Computed values

* ordered Hf0.5Zr0.5N (P-6m2), +1.6% (0001) biaxial strain: GGA-PBE (remark: doubtful) mean Fermi velocity ⟨v_F⟩ 4.728 10⁵ m/s
* HgAl5 (P2/m): GGA-PBE mean atomic volume 18.0 A^3/atom
* TiGeSi2O8 (P3m1): GGA-PBEsol effective mass of electrons 4.18 m_0
* GeSb2S4 (R3m): rev-vdW-DF2 mean atomic volume 23.3 A^3/atom
* BiO2 (P4_2/mnm), initially in the rutile phase: WC (remark: doubtful: it includes the strain energy of another functional's geometry) total energy relative to the CaF₂-type structure -58.82 meV/atom
* Co2Si (Fm-3m), FM state: DFT-LDA mean atomic volume 11.5 A^3/atom; vs experiment: Co2Si (Pnma): volume = 10.89 Å³/atom (diffraction)
* Sr3La3Ga2O10 (Fmm2): GGA-PBEsol enthalpy of formation -2.72 eV atom⁻¹
* Sr2PdO3 (Immm), +1.5% biaxial strain in the (100) plane, other dimensions held: r²SCAN energy relative to the unstrained structure 6.463 meV/atom, ⟨σ_∥⟩ (tension positive) 4.687 GPa
* Sc3InN4 (C2/m), +1.5% uniaxial strain along [001]: PET-OMat-S (machine-learned potential) mean atomic volume 12.0 A^3/atom
* ordered Ga0.25Al0.75 (C2/m), +1.5% (001) biaxial strain: GGA-PBE a-axis length 9.774 angstrom, cell parameter along the b axis 2.980 angstrom, c 4.851 angstrom, density 3.615 g/cm³, average distance from each atom to its closest neighbor 2.842 angstrom, smallest first-neighbour distance of aluminum 2.837 angstrom
* LaGa2 (P6/mmm): GGA-PBE near-Fermi-level density of states (DOS, window half-width ≈ 0.2 eV) 0.540 states/eV per atom, mean Fermi velocity ⟨v_F⟩ 4.695 10⁵ m/s
* ordered Zr0.5Ti0.5N (Cm): DFT-LDA enthalpy of formation -2.20 eV atom⁻¹
* Pt7Ge2Si2 (P3m1): SevenNet-l3i5 (machine-learned potential) softest optical mode frequency at q = 0 (negative if unstable) -48.63 cm^-1
* FeCo7 (Fmmm): GGA-PBE net magnetic moment μ 1.76 Bohr magnetons per atom
* TaNbO5 (Pmn2_1): MS2 effective mass of electrons 0.60 m_0
* In2Al5BN8 (P3m1): PW91 calculated E_g (direct) 0.924 eV
* β-Si3N4 (P63/m): PET-OMAD-S (machine-learned potential) mean atomic volume 10.5 A^3/atom; vs experiment: volume = 10.40 Å³/atom (295 K, diffraction)
* B2 MgLa (Pm-3m): GGA-PBEsol density 4.539 g/cm³, average distance from each atom to its closest neighbor 3.385 angstrom, a-axis length 3.908 angstrom, mean bond length between the La site and its 8 nearest neighbours 3.385 angstrom; vs experiment: a = 3.96 Å (diffraction)
* W2ReO9 (Cmmm), +1.5% uniaxial strain along [100]: DFT-LDA mean atomic volume 13.3 A^3/atom
* ordered Zr0.5Ti0.5O2 (Pc): HSE calculated E_g (direct) 4.557 eV; vs experiment: Zr0.5Ti0.5O2 (alloy, Pbcn): band gap = 3.65 eV (diffuse reflectance at room temperature)
* LuAlN2 (I4_1/amd): GGA-PBE (remark: without LO-TO splitting) highest phonon wavenumber at q = 0 (without LO–TO splitting) 629 cm^-1
* BiGaO3 (P6_3/mmc): DFT-LDA effective mass of electrons 0.31 m_0
* PtFeCo3Ni3 (P4mm): AM05 net magnetic moment μ 1.25 Bohr magnetons per atom
* CdSiTe2 (P-6m2): DFT-LDA (remark: doubtful) near-Fermi-level density of states (DOS, window half-width ≈ 0.2 eV) 0.136 states/eV per atom
* NiCu3 (Pmmm): MACE-MPA-0 (machine-learned potential) mean atomic volume 11.7 A^3/atom
* NiCu2Ru (P4/mmm): GGA-PBE softest optical mode frequency at q = 0 (negative if unstable) 149.7 cm^-1
* WMoS4 (P-6m2), +3% biaxial strain in the (0001) plane: PBE+D3(BJ) a-axis length 3.245 angstrom, c 11.99 angstrom, density 6.197 g/cm³, average distance from each atom to its closest neighbor 2.424 angstrom, smallest first-neighbour distance of molybdenum 2.421 angstrom, maximum distance from Mo to its first-shell neighbors 2.421 angstrom
* CoFe (R-3m), -0.75% [0001] uniaxial strain: MEAM (force field) energy relative to the unstrained structure 2.962 meV/atom, uniaxial stress (tension positive) -6.305 GPa
* ordered Zn0.5Cd0.5In2Se4 (C2): GGA-PBEsol harmonic average of the effective mass of holes over crystal directions 0.231 m_0
* MnMo3P4 (P-6m2): GGA-PBEsol near-Fermi-level density of states (DOS, window half-width ≈ 0.2 eV) 0.499 states/eV per atom, spin polarization ratio near the Fermi energy 0.66 %, max. atomic spin moment m_s 0.630 μB
* CoNiSi (F-43m): GGA-PBEsol enthalpy of formation -0.08 eV atom⁻¹
* VW3S2Se6 (Pm): r2SCAN+rVV10 calculated bandgap energy 0.00 eV